orthorhombic ordered GeSe<sub>1.5</sub>S<sub>0.5</sub> [Fmm2, no. 42] / r2SCAN meta-GGA / ΔH<sub>f</sub> 0.04 eV atom⁻¹
orthorhombic Lu<sub>2</sub>RuP [Amm2, no. 38], lattice fixed to that of La<sub>2</sub>RuP / HSE06 hybrid DFT / calculated electronic band gap 0.00 eV
Ag3BiTe4 [I4/mmm] / r2SCAN meta-GGA / volume per atom 27.3 A^3/atom
monoclinic V<sub>4</sub>TiO<sub>8</sub> [C2/m, no. 12], lattice fixed to that of Al<sub>4</sub>TiO<sub>8</sub> / GGA-PBEsol / DOS within ~0.4 eV of E<sub>F</sub> 0.589 states/eV per atom / degree of spin polarisation around E<sub>F</sub> 77.10 % / maximum local spin moment 1.583 μ_B
trigonal SrSbBiO<sub>6</sub> [P312, no. 149], -1.5% [11-20] uniaxial strain / OFR2 / calculated minimum direct band gap 2.032 eV
triclinic CuAgGeS<sub>2</sub>Te [P1, no. 1] / DFT-LDA (remark: doubtful: it includes the strain energy of another functional's geometry) / ΔE<sub>mix</sub> vs. Imm2 Ag<sub>2</sub>GeS<sub>2</sub>Te and Imm2 Cu<sub>2</sub>GeS<sub>2</sub>Te -1.261 meV per atom
Pd8NiPt [Cmmm] / AM05 / calculated electronic band gap 0.00 eV
tetragonal V<sub>3</sub>Pd<sub>2</sub> [I4/mmm, no. 139] / WC / calculated electronic band gap 0.00 eV
rhombohedral NaReCl<sub>6</sub> [R-3, no. 148] / r2SCAN meta-GGA / lowest optical phonon frequency at Γ (imaginary shown as negative) 58.57 cm^-1
tetragonal Sc<sub>2</sub>Ru<sub>4</sub>ZnGa [P4/mmm, no. 123] / optB88-vdW (remark: doubtful: it includes the strain energy of another functional's geometry) / ΔH<sub>f</sub> -0.33 eV atom⁻¹
rhombohedral perovskite lanthanum gallium oxide, +3.6% [1-100] uniaxial strain / r2SCAN meta-GGA / volume per atom 12.0 A^3/atom [measured: unstrained LaGaO3 (R-3c): volume = 11.91 Å³/atom (diffraction)]
TiMo2Mn [F-43m], on the lattice of WMo2Mn / r2SCAN meta-GGA (remark: without LO-TO splitting) / ω<sub>max</sub>(Γ) 287 cm^-1